## SrFeRhP2 (I-4m2)
DFT (PBEsol) results
remark: without LO-TO splitting
highest Γ-point phonon frequency: 401 cm⁻¹

## CaMg₅Se₆ (No. 12), at 2 GPa
DFT (PBEsol) results
remark: without LO-TO splitting
highest Γ-point phonon frequency: 324 cm⁻¹

## CrMo₂Co₆Zn₃ (No. 65), on the lattice of CrMo2Ir6Zn3
SevenNet-l3i5 (machine-learned potential) results
remark: without LO-TO splitting
highest Γ-point phonon frequency: 233 cm⁻¹

## Sn3Ge7 (R3m)
GFN1-xTB (tight binding) results
remark: without LO-TO splitting
highest Γ-point phonon frequency: 244 cm⁻¹

## Mg6SO3Se2 (P1), +2% biaxial strain in the (100) plane
DFT (PBEsol) results
remark: without LO-TO splitting
highest Γ-point phonon frequency: 529 cm⁻¹

## Heusler TiNi2Ga (Fm-3m)
DFT (PBEsol) results
remark: without LO-TO splitting
highest Γ-point phonon frequency: 256 cm⁻¹

## SrMgGa₃ (No. 119)
r2SCAN meta-GGA results
remark: without LO-TO splitting
highest Γ-point phonon frequency: 251 cm⁻¹

## Y2ScGaN4 (R3m)
DFT (PBEsol) results
remark: without LO-TO splitting
highest Γ-point phonon frequency: 606 cm⁻¹

## TlSe-type In₀.₅Ga₀.₅Te (No. 140), +2% biaxial strain in the (110) plane
r2SCAN meta-GGA results
remark: without LO-TO splitting
highest Γ-point phonon frequency: 221 cm⁻¹

## LaBiO₄ (No. 15)
DFT (PBEsol) results
remark: without LO-TO splitting
highest Γ-point phonon frequency: 605 cm⁻¹

## RbScTe₂ (No. 194), -0.8% biaxial strain in the (0001) plane
DFT (PBEsol) results
remark: without LO-TO splitting
highest Γ-point phonon frequency: 248 cm⁻¹

## LaGeN₂F (No. 63), -1.6% uniaxial strain along [100]
HSE06 hybrid DFT results
remark: without LO-TO splitting
highest Γ-point phonon frequency: 995 cm⁻¹

## In3TaS4 (I-43m)
r2SCAN meta-GGA results
remark: without LO-TO splitting
highest Γ-point phonon frequency: 431 cm⁻¹

## Hf₂NbC₃ (No. 164)
PET-OMat-S (machine-learned potential) results
remark: without LO-TO splitting
highest Γ-point phonon frequency: 628 cm⁻¹

## FeCuN (No. 129), at 12 GPa
r2SCAN meta-GGA results
remark: without LO-TO splitting
highest Γ-point phonon frequency: 565 cm⁻¹

## VSnS₃Se (No. 6)
rVV10 results
remark: without LO-TO splitting
highest Γ-point phonon frequency: 313 cm⁻¹

## BSi2As (I-42d), +1% biaxial strain in the (100) plane
HSE06 hybrid DFT results
remark: without LO-TO splitting
highest Γ-point phonon frequency: 758 cm⁻¹

## body-centered cubic SF₆, at 4 GPa
r2SCAN+D3(BJ) results
remark: without LO-TO splitting
highest Γ-point phonon frequency: 889 cm⁻¹

## In2Al5As4Bi3 (R3m), +1.6% uniaxial strain along [1-100], other dimensions held
r2SCAN meta-GGA results
remark: without LO-TO splitting
highest Γ-point phonon frequency: 358 cm⁻¹

## Pd₃CuNi₂In₆ (No. 148), on the lattice of Pd3CuAu2In6
r2SCAN meta-GGA results
remark: without LO-TO splitting
highest Γ-point phonon frequency: 176 cm⁻¹

## Sc₄Zn₃Al (No. 166)
DFT (PBEsol) results
remark: without LO-TO splitting
highest Γ-point phonon frequency: 298 cm⁻¹

## SnTe (Pnma), -1% biaxial strain in the (100) plane
r2SCAN+rVV10 results
remark: without LO-TO splitting
highest Γ-point phonon frequency: 146 cm⁻¹

## K₂CuBi (No. 63)
HSE06 hybrid DFT results
remark: without LO-TO splitting
highest Γ-point phonon frequency: 209 cm⁻¹

## Al₄InNPAs₃ (No. 8), on the lattice of Al4GaNPAs3
DFT (PBEsol) results
remark: without LO-TO splitting
highest Γ-point phonon frequency: 726 cm⁻¹

## BaPbSO₆ (No. 149), on the lattice of RaPbSO6
HSE06 hybrid DFT results
remark: without LO-TO splitting
highest Γ-point phonon frequency: 725 cm⁻¹

## ordered Mg₀.₄Cd₀.₂Zn₀.₄S (No. 119), +1.5% biaxial strain in the (001) plane
DFT (PBEsol) results
remark: without LO-TO splitting
highest Γ-point phonon frequency: 397 cm⁻¹

## PbHg₃S₂Te₂ (No. 38)
PET-OMAD-S (machine-learned potential) results
remark: without LO-TO splitting
highest Γ-point phonon frequency: 269 cm⁻¹

## CaNi3Al2 (P6/mmm)
PET-OMat-S (machine-learned potential) results
remark: without LO-TO splitting
highest Γ-point phonon frequency: 380 cm⁻¹

## CuO (No. 131), -2.4% uniaxial strain along [100]
DFT-LDA results
remark: without LO-TO splitting
highest Γ-point phonon frequency: 552 cm⁻¹
measured: unstrained CuO (monoclinic (tenorite), C2/c): highest zone-centre phonon 625 cm⁻¹ (powder, 300 K, Raman spectroscopy)

## HfInSe2 (R-3m)
SevenNet-l3i5 (machine-learned potential) results
remark: without LO-TO splitting
highest Γ-point phonon frequency: 238 cm⁻¹

## RuGa₂ (No. 70), at 3 GPa
HSE06 hybrid DFT results
remark: without LO-TO splitting
highest Γ-point phonon frequency: 304 cm⁻¹

## PbGe2Si3N8 (R-3m)
DFT (PBEsol) results
remark: without LO-TO splitting
highest Γ-point phonon frequency: 831 cm⁻¹